DFT results

Calculations on CoRuMn$_{2}$ [Pmmm] with LDA yield a density of states within about 0.2 eV of the Fermi level of 1.714 states/eV per atom, a mean Fermi velocity of 2.459 10⁵ m/s, a spin polarisation near the Fermi level of 4.86 % and a largest spin moment on one atom of 1.703 μB. Calculations on AlRuSc$_{2}$O$_{6}$ [I4/m] with HSE03 yield a calculated band gap of 0.00 eV. Calculations on ordered Ge$_{0.5}$Si$_{0.5}$O$_{2}$ [Cmmm] (+1% uniaxial deformation along [100]) with PET-OMat-S+D3(BJ) (machine-learned potential) yield a volume of 8.8 Å³ per atom. Calculations on Al$_{3}$B$_{5}$P$_{8}$ [Pmm2] with LDA (remark: doubtful: it includes the strain energy of another functional's geometry) yield a formation energy of 0.18 eV per atom. With PET-OMAD-S (machine-learned potential), we obtain for Nb$_{4}$TaCN$_{4}$ [P-6m2] a lowest optical phonon at the zone centre (negative if imaginary) of 88.41 cm⁻¹. Calculations on LiBr2F [P4/mmm] with GGA-PBEsol yield a lowest optical phonon at the zone centre (negative if imaginary) of -247.8 cm⁻¹. Calculations on Ga$_{4}$N$_{3}$P [P-43m] (fixed Al$_{4}$N$_{3}$P cell) with GGA-PBEsol (remark: without LO-TO splitting) yield a highest zone-center phonon frequency of 597 cm⁻¹. Calculations on Ge9Si7 [Pm] with CHGNet 0.3.0 (machine-learned potential) yield a volume of 22.3 Å³ per atom. Calculations on Ge$_{2}$CO$_{2}$ [I-4m2] (-1.6% (001) biaxial strain) with r²SCAN yield a calculated band gap of 2.00 eV. With GGA-PBE, we obtain for In$_{2}$GeHfO$_{7}$ [Cm] a calculated band gap of 2.18 eV. Calculations on CsGeBrI2 [P4/mmm] (on the lattice of CsGeClI2) with GGA-PBEsol yield a bulk modulus of 28 GPa. With LDA, we obtain for GeHfO4 [P63mc] a volume of 24.4 Å³ per atom. When GeHfO4 (I41/a) is measured, the volume is 10.34 Å³/atom (diffraction).